Computed values

With PBEsol+DMFT, we obtain for CaNi2Ga (P63/mmc) a largest screened d-shell local moment in the paramagnetic phase of 0.067 μ_B, a maximum equal-time d-shell moment of 0.949 μ_B and a quasiparticle mass renormalization of 1.259. Calculations on tetragonal Ti$_3$MoC$_2$N$_2$ (P4mm, no. 99) with SCAN yield a volume per atom of 9.9 A^3/atom. Calculations on BaAgAuF6 (C2) with vdW-DF3-opt1 yield a volume per atom of 16.8 A^3/atom. With r2SCAN+SOC, we obtain for tetragonal ZrCu$_5$P (P4/mmm, no. 123) an electronic DOS in a window of about ±0.2 eV centered on the Fermi energy of 0.638 states/eV per atom. With DFT (PBEsol), we obtain for orthorhombic IrNiCu$_2$ (Pmm2, no. 25) an electrical resistivity at 300 K of 16.4 micro-ohm cm. Calculations on rhombohedral CdGa$_2$Te$_4$ (R$\bar{3}$m, no. 166) (fixed MgGa$_2$Te$_4$ cell) with DFT (r2SCAN) yield an electronic DOS in a window of about ±0.2 eV centered on the Fermi energy of 0.096 states/eV per atom. With HSE06+BSE, we obtain for orthorhombic Ca$_3$MgO$_4$ (Cmmm, no. 65) (uniaxially strained by +0.8% along [001]) a refractive index at 589 nm including excitonic effects of 2.013. With r2SCAN+rVV10, we obtain for rhombohedral graphite (C) (R-3m) (+2% uniaxial strain along [11-20]) (remark: without LO-TO splitting) a highest Γ-point phonon frequency of 1561 cm⁻¹. When unstrained C (diamond, Fd-3m) is measured, the highest zone-centre phonon is 1332.3 cm⁻¹ (Raman). With SevenNet-0+D3(BJ) (machine-learned potential), we obtain for orthorhombic CsAg$_2$Cl$_3$ (Immm, no. 71) (remark: without LO-TO splitting) a highest Γ-point phonon frequency of 210 cm⁻¹. Calculations on cubic V$_6$IrAu (Pm$\bar{3}$, no. 200) with hybrid DFT (HSE06) yield a volume per atom of 13.6 A^3/atom. With PBEsol+SOC, we obtain for AgNi2AlO4 (I-42m) (+1.2% biaxial strain in the (110) plane) a largest atomic spin magnetic moment of 1.489 μ_B and a maximum absolute local orbital moment of 0.182 μ_B. With r2SCAN+SOC, we obtain for monoclinic InGa$_2$AlN$_2$P$_2$ (Pm, no. 6) a volume per atom of 16.4 A^3/atom. Calculations on K2NiF4-type Ba$_2$ZrO$_4$ with RS-DDH+SOC yield a computed min. direct gap of 5.443 eV. With evGW0@r2SCAN, we obtain for trigonal ScCu$_3$Ga$_2$O$_6$ (P$\bar{3}$m1, no. 164) a computed energy band gap of 2.55 eV. With DFT (r2SCAN), we obtain for orthorhombic BaCaZnSb$_2$ (Cmc2$_1$, no. 36) (fixed BaCaZnBi$_2$ cell) an avg. NN distance r$_{NN}$ of 3.046 Å and a first-shell ⟨d⟩ at the Sb site of 3.146 Å. Calculations on CaZn2Ag2 (I4/mmm) with DFT (r2SCAN) yield a density of 6.421 g cm⁻³, an avg. NN distance r$_{NN}$ of 2.679 Å, a lattice parameter a of 4.227 Å, a cell parameter along the c axis of 11.19 Å and an average Zn-site bond length (9 nearest neighbors) of 2.879 Å. With DFT (r2SCAN), we obtain for cubic Ti$_3$InN (Pm$\bar{3}$m, no. 221) a min. optical phonon freq. at Γ (imag. as negative) of 172.2 cm⁻¹. With DFT (r2SCAN), we obtain for trigonal NaAgCdS$_2$ (P3m1, no. 156) a computed energy band gap of 0.34 eV. With MS-PBEl, we obtain for monoclinic Ag$_3$AlGa$_2$O$_6$ (C2/m, no. 12) a formation energy per atom of -1.43 eV per atom. With PET-MAD-S 1.6 (machine-learned potential), we obtain for rhombohedral Cd$_3$HgS$_2$Se$_2$ (R3m, no. 160) a bulk modulus B$_0$ of 52 GPa. With DFT (r2SCAN), we obtain for Al2GaInP4 (P-4m2) a Hill shear modulus of 47.82 GPa, an isotropic Young's modulus in the Voigt–Reuss–Hill (VRH) scheme of 120.7 GPa, an elastic stiffness c11 of 158.5 GPa, an elastic stiffness c12 of 32.65 GPa and an elastic stiffness c13 of 62.55 GPa. With MS-B86bl, we obtain for BaMn2Sb2 (I4/mmm) (+2% uniaxial strain along [100]) (remark: not the ground state) an electronic DOS in a window of about ±0.2 eV centered on the Fermi energy of 0.727 states/eV per atom, a DOS spin polarization near E$_F$ of -35.93 % and a largest atomic spin magnetic moment of 3.764 μ_B. In experiments on BaMn2Sb2 (I4/mmm), the ordered moment is 3.83 μB (for Mn, at 6 K, by neutron diffraction, on a single crystal). With hybrid DFT (HSE06), we obtain for NiAs-type PdTe (uniaxially strained by -2.25% along [0001]) (remark: without LO-TO splitting) a highest Γ-point phonon frequency of 203 cm⁻¹. Calculations on Cs2NaGaI4 (P2/m) with hybrid DFT (HSE06) yield a volume per atom of 46.4 A^3/atom. Calculations on tetragonal CuTlTe$_2$ (I$\bar{4}$2d, no. 122) (-1.5% (001) biaxial strain) with r2SCAN+SOC yield an electronic DOS in a window of about ±0.2 eV centered on the Fermi energy of 0.080 states/eV per atom, an E$_{strained}$ − E$_{unstrained}$ of 2.447 meV per atom and a mean biaxial stress (tension positive) of -0.826 GPa. Calculations on ferroelectric LiTaO$_3$ (R3c, no. 161) with PET-MAD-S 1.6 (machine-learned potential) yield a volume per atom of 10.5 A^3/atom. Measurements on it find a volume of 10.57 Å³/atom (293 K, diffraction). With rVV10, we obtain for Bi4Sb2S3 (P-3m1) (remark: without LO-TO splitting) a highest Γ-point phonon frequency of 206 cm⁻¹. Calculations on trigonal Ca$_2$MgH$_6$ (P$\bar{3}$m1, no. 164) with PET-OMAD-S (machine-learned potential) yield a volume per atom of 10.1 A^3/atom. With r2SCAN+D3(BJ), we obtain for 1T-TiSe2 (P-3m1) a volume per atom of 21.8 A^3/atom. Experimentally, it has a volume of 21.60 Å³/atom (diffraction). With DFT (PBEsol), we obtain for trigonal Al$_3$P$_2$As (P3m1, no. 156) a volume per atom of 21.2 A^3/atom. Calculations on NaCl-type CdSe (-1.2% (110) biaxial strain) with MS2 yield a computed energy band gap of 0.00 eV. When unstrained CdSe (P63mc) is measured, the band gap is 1.75 eV (298 K). Calculations on hexagonal TlCoCl$_3$ (P6$_3$/mmc, no. 194) (-2.4% (10$\bar{1}$0) biaxial strain) with hybrid DFT (HSE06) yield a largest atomic spin magnetic moment of 2.695 μ_B, an E$_{strained}$ − E$_{unstrained}$ of 4.406 meV per atom and a mean biaxial stress (tension positive) of -1.203 GPa.